TaKO3 (space group Pm-3m) (-1.2% (001) biaxial strain) was studied in PET-OMat-S (machine-learned potential), where its mean atomic volume equals 12.8 Å³ per atom. In the lab, unstrained TaKO3 (Pm-3m) shows a volume of 12.69 Å³/atom (298 K, diffraction).
Within PBE, anti-CdI2-type Ta2C (under 3 GPa pressure) is found to have a mean atomic volume of 13.8 Å³ per atom. In experiments on Ta2C (P-3m1) at ambient pressure, the volume is 13.77 Å³/atom (293 K, diffraction).
rhombohedral TiBaO3 was studied in rigid-ion Morse (force field) (remark: doubtful), where its mean atomic volume equals 12.8 Å³ per atom. In experiments on TiBaO3 (R3m), the volume is 12.83 Å³/atom (diffraction).
Within PET-MAD-S 1.6 (machine-learned potential), fcc Zr is found to have a mean atomic volume of 23.6 Å³ per atom. Experiment gives Zr (Im-3m) a volume of 23.72 Å³/atom (diffraction).
CaSiF6 (space group Fm-3m) was studied in PBEsol, where its mean atomic volume equals 15.3 Å³ per atom.
Within PBE, VNb (space group Pm-3m) is found to have a mean atomic volume of 15.9 Å³ per atom.
Within PBE, ordered Ge0.5Si0.5C (space group P-4m2) (-2% (100) biaxial strain) is found to have a mean atomic volume of 11.1 Å³ per atom.
wurtzite ZnS (+2% (0001) biaxial strain) was studied in PBEsol, where its mean atomic volume equals 19.7 Å³ per atom. As measured, unstrained ZnS (P63mc) has a volume of 19.81 Å³/atom (diffraction).